Simulation summary

hexagonal In2GaAlO6 in P-6m2, P = 10 GPa
functional: PBE0-1/3
calculated smallest direct gap: 5.793 eV

tetragonal Cs3AuBr2 in I4/mmm
functional: revTPSS
calculated smallest direct gap: 2.974 eV

tetragonal Mg3BN3 in P4/mmm, ε_biax = -1.6% in the (001) plane
functional: HSE06
calculated band gap: 1.53 eV

orthorhombic CoSi in Pnma, uniaxially strained by +1% along [010]
functional: r²SCAN
remark: without LO-TO splitting
top optical phonon: 462 cm-1
observed: unstrained CoSi (P213): highest zone-centre phonon = 420 cm⁻¹ (single crystal, infrared reflectivity)

L12 CrNi3
functional: PBEsol+DMFT
largest lasting moment of a d shell in the paramagnet: 2.734 μB
largest instantaneous moment of a d shell: 3.222 μB

cubic MgTiRhTl in F-43m
functional: r²SCAN
bulk modulus: 127 GPa

monoclinic Cu2CrScO4 in C2/m
functional: r²SCAN
remark: doubtful
hole mass (harmonic mean over directions): 1.461 m_e

3R-WS2, uniaxially strained by +2.4% along [1-100]
functional: SCAN+rVV10
volume: 18.2 Å³/atom
observed: unstrained WS2 (R3m): volume = 17.74 Å³/atom (diffraction)